First-principles data

Formula & Symmetry & System & Functional & Remark & Result & experimental value \\
\hline
B$_{2}$Al$_{3}$N$_{3}$P$_{2}$ & R3m & - & SCAN & doubtful: it includes the strain energy of another functional's geometry & ΔH$_{f}$ -0.64 eV/atom & - \\
Pb$_{4}$SnSe$_{2}$Te$_{3}$ & R3m & at p = 1 GPa & DFT (PBEsol) & - & average volume per atom 30.3 Å^3/atom & - \\
Mg4Sc5Ni & P4/mmm & +1% uniaxial strain along [001] & DFT (PBEsol) & - & average volume per atom 21.4 Å^3/atom & - \\
Be$_{12}$Ta & I4/mmm & - & DFT-LDA & - & N(E) within ~0.4 eV of E$_{F}$ 0.192 states/eV per atom & - \\
YNi2 & Fd-3m & - & vdW-DF2 & - & average volume per atom 16.3 Å^3/atom & volume = 15.04 Å³/atom (diffraction) \\
CS$_{2}$ & Cmce & - & PET-OMAD-S+D3(BJ) (machine-learned potential) & doubtful: it relaxed to a cell whose proportions differ from the given one's by over 8%; without LO-TO splitting & highest phonon wavenumber at q = 0 (without LO–TO splitting) 1553 cm-1 & highest zone-centre phonon = 1530 cm⁻¹ (ATR infrared) \\
VGeO$_{4}$ & I$\bar{4}$ & - & r2SCAN meta-GGA & - & a-axis length 5.126 Å; unit-cell edge length c 8.130 Å; theoretical density 2.916 g/cc; mean nearest-neighbour distance 1.755 Å & - \\
C16H28CuN2O2 & C2/c & - & LDA+U & - & maximum local spin moment 0.588 μ_B & - \\
Ba$_{2}$Zn$_{3}$ & R$\bar{3}$m & - & vdW-DF & - & N(E) within ~0.2 eV of E$_{F}$ 0.949 states/eV per atom & - \\
LiMgBN$_{2}$ & I$\bar{4}$m2 & - & DFT-LDA & - & average electron effective mass 0.47 m_e & - \\
W$_{2}$Pt$_{3}$ & P3m1 & at p = 12 GPa & r2SCAN meta-GGA & - & a-axis length 2.767 Å; unit-cell edge length c 22.56 Å; theoretical density 21.15 g/cc; mean nearest-neighbour distance 2.701 Å; ⟨d$_{NN}$⟩ (W site, 12-fold coordination) 2.761 Å & - \\
CuCo$_{3}$Al$_{2}$ & P4/mmm & - & DFT-LDA & - & average volume per atom 10.8 Å^3/atom & - \\
AlB2-type TaB$_{2}$ & P6/mmm & +3% biaxial strain in (10$\bar{1}$0), no Poisson relaxation & r2SCAN meta-GGA & - & reflectivity R(λ = 589 nm) 70.63 %; n at 589 nm 2.041; extinction coefficient at 589 nm 4.307; n at 193 nm 2.219; extinction coefficient at 193 nm 2.010 & - \\
LaSb & P63/mmc & - & r2SCAN meta-GGA & - & ΔH$_{f}$ -1.38 eV/atom & LaSb (NaCl type, Fm-3m): formation enthalpy = -70.8 kcal/mol \\
AgInSn & F$\bar{4}$3m & - & DFT (PBEsol) & - & lowest zone-centre optic mode frequency (negative when imaginary) 64.48 cm-1 & - \\
Mn2FePb & P4/mmm & - & DFT-LDA & - & N(E) within ~0.2 eV of E$_{F}$ 1.094 states/eV per atom; mean magnitude of the group velocity on the Fermi surface 1.696 10⁵ m/s; spin polarisation of the electronic states near the Fermi level -13.01 %; maximum local spin moment 2.566 μ_B; MAE (positive for easy axis) -0.177 meV atom⁻¹; uniaxial magnetocrystalline anisotropy constant K$_{u}$ (positive for easy axis) -1.944 MJ/m³ & - \\
Ag$_{5}$Al$_{2}$ & I4/mmm & at p = 2.5 GPa & optB88-vdW & - & average volume per atom 16.5 Å^3/atom & - \\
V$_{2}$PtNi$_{3}$ & P4/mmm & - & HSE06 hybrid DFT & - & lowest zone-centre optic mode frequency (negative when imaginary) 79.01 cm-1 & - \\
trirutile MgTa$_{2}$O$_{6}$ & - & - & DFT (PBEsol) & - & average electron effective mass 1.42 m_e & - \\
Sc$_{3}$IrRhPb & I4/mmm & I4/mmm atomic arrangement with 100% mixed pairs & r2SCAN meta-GGA & - & average volume per atom 19.4 Å^3/atom & - \\
AlGa$_{3}$PAs$_{2}$Sb & P1 & - & DFT (PBEsol) & - & ΔH$_{f}$ -0.28 eV/atom & - \\
NaTbTe$_{2}$ & R$\bar{3}$m & - & DFT (PBEsol) & - & maximum local spin moment 5.729 μ_B & - \\
CuSnSb$_{2}$ & I$\bar{4}$2d & +0.75% equibiaxial strain in (001) & r2SCAN meta-GGA & - & N(E) within ~0.2 eV of E$_{F}$ 0.505 states/eV per atom; strain energy per atom 0.337 meV atom⁻¹; half-trace of the in-plane stress tensor (compression negative) 0.327 GPa & - \\
Si$_{3}$Ge$_{5}$ & R3m & +3% equibiaxial strain in (0001) & evGW0@r²SCAN & - & calculated energy band gap 0.59 eV & - \\